1. AgInSeS in I212121: r2SCAN+rVV10 atomic volume 25.8 A^3/atom
2. Rb2PdS in #63: DFT-r2SCAN atomic volume 27.6 A^3/atom
3. PbBe3O4 in #190: DFT-HSE06 atomic volume 10.3 A^3/atom
4. Ba2WP3 in C2/m: DFT-r2SCAN atomic volume 26.9 A^3/atom
5. ZnTcO3F3 in #146: r2SCAN+rVV10 atomic volume 12.0 A^3/atom
6. Ni2Pt7Zn7Ga2 in Cmmm: DFT-r2SCAN atomic volume 13.7 A^3/atom
7. LaPrSn6 in P4/mmm: DFT-r2SCAN atomic volume 27.4 A^3/atom
8. Pb2TiO4 in P42/mbc: r2SCAN+U atomic volume 16.3 A^3/atom
9. La6Be3Sc4Si3O24 in #220: DFT-HSE06 atomic volume 12.2 A^3/atom
10. BaLaTh2Sb3Te in #123: DFT-r2SCAN atomic volume 35.1 A^3/atom
11. CuZn2AlS4 in Pc: DFT-r2SCAN atomic volume 19.0 A^3/atom
12. ScAl3N4 in #31: DFT-r2SCAN atomic volume 11.3 A^3/atom
13. BaSr2BiI2Br in #123: DFT-r2SCAN atomic volume 44.7 A^3/atom
14. Y3Zr2PbSn2 in Cmcm: DFT-r2SCAN atomic volume 26.2 A^3/atom
15. orthorhombic Cs2MoO4: r2SCAN+rVV10 atomic volume 22.3 A^3/atom; vs experiment: volume 23.15 Å³/atom (diffraction)
16. Ni3Sn-type LaAl3: DFT-r2SCAN atomic volume 22.4 A^3/atom
17. Zr16Al4C13S7 in #156: DFT-r2SCAN atomic volume 14.8 A^3/atom
18. Pd3BeAl2 in Cmmm: DFT-PBEsol atomic volume 13.1 A^3/atom
19. Ti3Ga2N2 in #164, spin-restricted: DFT-r2SCAN atomic volume 12.8 A^3/atom
20. TlCO3 in #63: DFT-PBEsol atomic volume 14.3 A^3/atom
21. ScPt3 in P63/mmc: DFT-r2SCAN atomic volume 15.8 A^3/atom; vs experiment: ScPt3 (Pm-3m): volume 15.45 Å³/atom (diffraction)
22. Fe4BeGeB2 in #140: DFT-r2SCAN atomic volume 9.6 A^3/atom
23. Li2V6C11 in Fmmm: DFT-r2SCAN atomic volume 10.0 A^3/atom
24. NaMg2Al2SbTe4 in #8: r2SCAN+rVV10 atomic volume 32.7 A^3/atom